First-principles data

[DFT-PBEsol] ordered Sn0.2Si0.8 (I-4m2), (001)-plane biaxial strain: -1% (remark: doubtful: the gap is so narrow that the bands may be crossed or inverted): theoretical band gap = 0.13 eV
[DFT-r2SCAN] CsNaOsO4 (I-4): theoretical band gap = 1.35 eV
[DFT-PBEsol] V3MnAl2C2 (P3m1): theoretical band gap = 0.00 eV
[PBE0] V2CoIrSi2 (P-4m2), in the unit cell of Nb2CoIrSi2: theoretical band gap = 1.98 eV
[r2SCAN0] C11H24Cl6Ga2Te2 (P-1): theoretical band gap = 6.01 eV
[DFT-r2SCAN] C10H16N4O4 (P21/c), at 1 GPa: theoretical band gap = 3.41 eV
[N12-SX] AgZn2GaS4 (Aem2): theoretical band gap = 1.98 eV
[DFT-HSE06] CdNb2O6 (C2/m), -2.4% biaxial strain in the (001) plane: theoretical band gap = 4.88 eV
[DFT-PBEsol] K2H4CoS2O10 (P-1): theoretical band gap = 0.34 eV
[DFT-r2SCAN] NbMo3Co3 (P-6m2), ε_[11-20] = -0.75%, uniaxial: theoretical band gap = 0.00 eV
[DD-r2SCANH] tin(IV) oxide (Fd-3m), ε_[110] = -3.6%, uniaxial: theoretical band gap = 5.07 eV [experimental value: unstrained SnO2 (rutile, P42/mnm): band gap 3.6 eV (direct, low temperature)]
[r2SCAN+rVV10] Mo2RuTe4 (P-1): theoretical band gap = 0.22 eV
[MN12-SX] YbCo2Ga2 (I4/mmm), (001)-plane biaxial strain: -1% (remark: 4f levels left out): theoretical band gap = 0.00 eV
[DFT-HSE06] In2F3 (C2/m), (001)-plane biaxial strain: -0.75%: theoretical band gap = 1.97 eV
[DFT-PBEsol] La2Pd4GaAl3 (P-4m2), ε_[001] = -1.2%, uniaxial: theoretical band gap = 0.00 eV
[r2SCANh] C10H6S2 (P-1), pressure: 1.5 GPa: theoretical band gap = 3.12 eV
[DFT-HSE06] LiNaAl2Se4 (Amm2): theoretical band gap = 2.82 eV
[RS-DDH] Zn3V2O8 (R-3m), -2% biaxial strain in the (0001) plane: theoretical band gap = 5.06 eV [experimental value: unstrained Zn3V2O8 (Cmce): band gap 2.96 eV (powder, UV-vis absorption edge with integrating sphere)]
[DFT-r2SCAN] Zr2SiC (P63/mmc), -0.5% biaxial strain in the (0001) plane: theoretical band gap = 0.00 eV
[DFT-HSE06] Ru4AgPt3Al8 (I4/mmm): theoretical band gap = 0.00 eV
[DFT-r2SCAN] BaAg2MnTe4 (I222): theoretical band gap = 0.00 eV
[r2SCANh] Rb2NbSeCl5 (I4mm): theoretical band gap = 2.60 eV
[DFT-PBEsol] Nb6MoRu (Pmmm): theoretical band gap = 0.00 eV
[DFT-HSE06] LiHfRhGe (F-43m): theoretical band gap = 2.07 eV
[M11] C5H4N2O3Te2 (P-1): theoretical band gap = 7.13 eV
[PBEsol+D3(BJ)] SrCu2O2 (I41/amd): theoretical band gap = 1.79 eV [experimental value: optical gap 3.3 eV (tetragonal, direct, approximate)]
[vdW-DF-cx] HfZr2S6 (C2/m): theoretical band gap = 0.83 eV
[DFT-HSE06] Na2ScBiSe2S2 (P2/m), (001)-plane biaxial strain: +1.5%: theoretical band gap = 2.36 eV
[DFT-PBEsol] Al8N2P4SbAs (Amm2), ε_[001] = -1.5%, uniaxial: theoretical band gap = 0.00 eV
[DFT-r2SCAN] RbScGaF7 (Imma): theoretical band gap = 6.01 eV
[DFT-HSE06] MnV5B8 (C2), -1.5% biaxial strain in the (100) plane, other dimensions held: theoretical band gap = 0.00 eV
[BLYP] Ta5Cr4 (I4/mmm), (110)-plane biaxial strain: -3%: theoretical band gap = 0.00 eV